Calculated properties

Within PBEsol+DMFT, Co₂AlSn (Cmcm) is found to have a calculated band gap of 0.00 eV. Cd₆STe₅ (P3m1) was studied in M06-2X, where its calculated band gap equals 3.46 eV. Within LDA+U, CrF6 (R-3) (at 4 GPa) is found to have a calculated band gap of 2.01 eV. Within r²SCAN+D3(BJ), C₂H₄N₂Se₂ (P2₁/c) is found to have a calculated band gap of 1.92 eV. CaCdGa3 (I-4m2) was studied in HSE06, where its calculated band gap equals 0.00 eV. C₁₄H₂₂Cl₂Cu₂N₄O₂ (P1̄) (at 2 GPa) was studied in HSE06+D3(BJ), where its calculated band gap equals 1.46 eV. Mn₅Ga₆ (Immm) was studied in HSE06 (remark: doubtful: it relaxed to a cell whose proportions differ from the given one's by over 8%), where its calculated band gap equals 0.00 eV. Within PBEsol, Sc₃FeIn (Pm3̄m) is found to have a calculated band gap of 0.00 eV. MgTiAu₄ (Cmmm) was studied in PBEsol, where its calculated band gap equals 0.00 eV. Within HSE06+D3, α-WCl₆ (at 1.5 GPa) is found to have a calculated band gap of 2.62 eV. ordered GeS₀.₅Te₁.₅ (P3̄m1) was studied in rev-vdW-DF2, where its calculated band gap equals 0.00 eV. Within B1WC, GaNbO₄ (C2/m) is found to have a calculated band gap of 5.01 eV. β-TaNO (at 15 GPa) was studied in HSE06, where its calculated band gap equals 3.11 eV. As measured, TaNO (P21/c) at ambient pressure has a band gap of 2.37 eV (powder, optical). Within LDA, MAX-phase Ta₂GaC (+2.25% uniaxial strain along [1-100]) is found to have a calculated band gap of 0.00 eV. La₈Sb₃As₂S₃ (C2/m) was studied in HSEsol+SOC, where its calculated band gap equals 0.00 eV. Within HSE06, Sr₆TeS₄Se (C2/m) (at 1.5 GPa) is found to have a calculated band gap of 2.89 eV. Cs₄IrS₄ (C2/m) (+3% uniaxial strain along [100]) was studied in revPBE0 (remark: not the ground state), where its calculated band gap equals 1.64 eV. BaAu₂SiS₃Se (P1) (P1 order with 40% unlike pairs) was studied in HSE06, where its calculated band gap equals 1.89 eV. Within PBEsol+SOC, RbKLiP (P6₃mc) is found to have a calculated band gap of 0.17 eV. PbBeSTe (I4̄m2) was studied in HSE06, where its calculated band gap equals 1.24 eV. C₄H₆N₄O₃S₂ (P1̄) (at 6 GPa) was studied in rVV10, where its calculated band gap equals 2.84 eV. Within HSE06, ZnInAsSe (R3m) (+1.5% biaxial strain in the (0001) plane) is found to have a calculated band gap of 1.03 eV. Within PBEsol, Ba4Ta2O9 (P63/m) is found to have a calculated band gap of 4.12 eV. Mo₆InSi (P4/mmm) (on the lattice of Mo6AlSi) was studied in BLYP, where its calculated band gap equals 0.00 eV. Within r²SCAN0, C₂I₄O₂Pt₂ (C2/c) (at 6 GPa) is found to have a calculated band gap of 3.01 eV. Within HSE06, PbHgS₂ (P4/mmm) is found to have a calculated band gap of 0.00 eV. Mn₂Ag₃Al (P4mm) was studied in mBEEF, where its calculated band gap equals 0.00 eV. Within HSEsol, HfW2Se8 (P-3m1) is found to have a calculated band gap of 0.80 eV. W₃S₂Se₄ (P3m1) was studied in HSE06+D3, where its calculated band gap equals 1.23 eV. K₂SnSeTe (P2₁/m) (+1.5% uniaxial strain along [010]) was studied in HSE06, where its calculated band gap equals 1.22 eV. Within r²SCAN0, kesterite Cu₂ZnSnS₄ is found to have a calculated band gap of 2.35 eV. Within HSE12s, In₇GaSb₅As₃ (P3m1) is found to have a calculated band gap of 0.00 eV.